Simulation summary

When Li$_3$NbS$_4$ [P-43m, no. 215] (biaxially strained by +2.25% in the (001) plane) is calculated with PET-OMat-S (machine-learned potential) (remark: without LO-TO splitting), the highest phonon wavenumber at q = 0 (without LO–TO splitting) is 466 cm^-1.
We ran DFT (PBE) on cubic perovskite BaZrO$_3$ (biaxially strained by -1.5% in the (001) plane) (remark: without LO-TO splitting) and found that its highest phonon wavenumber at q = 0 (without LO–TO splitting) is 514 cm^-1. Measurements on unstrained BaZrO3 (cubic perovskite, Pm-3m) find a highest zone-centre phonon of 516 cm⁻¹ (single crystal, infrared reflectivity with Kramers-Kronig analysis).
We ran rVV10 on Pb$_2$OS [P-4m2, no. 115] (remark: without LO-TO splitting) and found that its highest phonon wavenumber at q = 0 (without LO–TO splitting) is 230 cm^-1.
We ran PET-OMat-S (machine-learned potential) on Pd$_3$Ag$_3$Sn$_2$ [Pmm2, no. 25] (remark: without LO-TO splitting) and found that its highest phonon wavenumber at q = 0 (without LO–TO splitting) is 171 cm^-1.
When WMoO$_6$ [P4/mmm, no. 123] is calculated with DFT (PBE) (remark: without LO-TO splitting), the highest phonon wavenumber at q = 0 (without LO–TO splitting) is 899 cm^-1.
When an atomically thin sheet of ZrTe$_2$ (-0.5% uniaxial strain along the shortest lattice vector) is calculated with CHGNet 0.3.0 (machine-learned potential) (remark: without LO-TO splitting), the highest phonon wavenumber at q = 0 (without LO–TO splitting) is 123 cm^-1.
We ran DFT (PBE) on Ge$_3$P$_4$ [P6$_3$/m, no. 176] (remark: without LO-TO splitting) and found that its highest phonon wavenumber at q = 0 (without LO–TO splitting) is 387 cm^-1.
We ran DFT (PBE) on an atomically thin sheet of TaS$_2$ (remark: without LO-TO splitting) and found that its highest phonon wavenumber at q = 0 (without LO–TO splitting) is 385 cm^-1.
We ran SevenNet-l3i5 (machine-learned potential) on FeRu [P4/mmm, no. 123] (uniaxial [100] strain of +0.5%) (remark: without LO-TO splitting) and found that its highest phonon wavenumber at q = 0 (without LO–TO splitting) is 300 cm^-1.
When CuPdSn [I4/mmm, no. 139] is calculated with DFT (PBEsol) (remark: without LO-TO splitting), the highest phonon wavenumber at q = 0 (without LO–TO splitting) is 213 cm^-1.
When IrHf$_2$VO$_8$ [Cmm2, no. 35] is calculated with MACE-MPA-0 (machine-learned potential) (remark: without LO-TO splitting), the highest phonon wavenumber at q = 0 (without LO–TO splitting) is 705 cm^-1.
We ran GFN1-xTB (tight binding) on HfSi$_3$C$_4$ [P-4m2, no. 115] (remark: without LO-TO splitting) and found that its highest phonon wavenumber at q = 0 (without LO–TO splitting) is 723 cm^-1.
When Mg$_2$SSe [P-4m2, no. 115] (uniaxial [001] strain of +0.8%) is calculated with DFT (PBEsol) (remark: without LO-TO splitting), the highest phonon wavenumber at q = 0 (without LO–TO splitting) is 328 cm^-1.
When SrGaSnH [P3m1] (on the lattice of SrGaGeH) is calculated with PET-OMAD-S (machine-learned potential) (remark: without LO-TO splitting), the highest phonon wavenumber at q = 0 (without LO–TO splitting) is 1201 cm^-1.
When Y$_2$O$_3$ [R-3c, no. 167] is calculated with SevenNet-0 (machine-learned potential) (remark: without LO-TO splitting), the highest phonon wavenumber at q = 0 (without LO–TO splitting) is 557 cm^-1. Experimentally, Y2O3 (Ia-3) has a highest zone-centre phonon of 592 cm⁻¹ (powder, Raman).
We ran MACE-MPA-0 (machine-learned potential) on WRuIr$_2$O$_8$ [Cmmm, no. 65] (remark: without LO-TO splitting) and found that its highest phonon wavenumber at q = 0 (without LO–TO splitting) is 631 cm^-1.